Simulation summary

HSE06 gives Ga3BN4 [Cm] a calculated bandgap energy of 3.7 eV.
r2SCAN gives the (110) surface of B2 FeRh [Pm-3m] a surface energy σ of 2.1 J m⁻².
r2SCAN gives BiPd8 [No. 139] a shear modulus of 33 GPa and a tensile modulus of 94 GPa.
r²SCAN+rVV10 predicts that CuC3H6S3I [No. 2] has a shear modulus of 6 GPa and a tensile modulus of 17 GPa.
r2SCAN predicts that Al2Pt3Y [No. 74] has a shear modulus of 66 GPa and a tensile modulus of 174 GPa.
HSE06 gives Sr7Ag8Mg(AsO4)8 [Cm] a cell volume per atom of 15 A^3/atom.
the study of doping limits (r²SCAN+rVV10, against HSE06's band edges) gives chalcopyrite MgGeSb2 an n-type Fermi-level pinning position below the conduction band edge of 0.13 eV and a VBM-referenced Fermi energy at the hole-doping limit of -0.10 eV.
r2SCAN predicts that B2 ZnAu has a cell volume per atom of 16 A^3/atom. When it is measured, the volume is 16.23 Å³/atom (diffraction).
r²SCAN+rVV10 gives FeBiSr2Se5 [No. 62] a net spin moment of 0.0 μB/atom.
HSE06+D3 gives chalcopyrite InCuTe2 (spin-unpolarized) a calculated direct gap Eg^dir of 1.21 eV and a crystallographic density Dx of 6.21 g/cc. Measurements on InCuTe2 (chalcopyrite, I-42d) find a band gap of 1.01 eV and a density of 6.1 g/cm³.
r²SCAN+rVV10 gives Ba2PtSn6 [Amm2] (remark: with most of the surface rearranged) an area-weighted mean surface energy from the Wulff construction of 0.68 J m⁻², a Wulff area fraction of the main facet family of 21 %, an ECS flatness of 1.083, a crystal elongation from the Wulff construction of 1, an ECS sphericity of 0.95 and a ΔEf (5 nm particle) of -0.395 eV atom⁻¹.
r2SCAN gives the Ta8La7SbO8N16 (1-10) surface [No. 1] a surface energy σ of 1.4 J m⁻².
r²SCAN+rVV10 gives the AlSc3Si2 (103) surface [No. 63] a work function φ of 4.2 eV.
r2SCAN gives the Nb6Sr14O29 (102) surface [No. 1] a surface energy σ of 0.9 J m⁻².
HSE06 predicts that MnNaAsO4 [No. 62] has a calculated bandgap energy of 3.5 eV.
r²SCAN+U+rVV10 gives CrInTeO6 [No. 150] a cell volume per atom of 11 A^3/atom.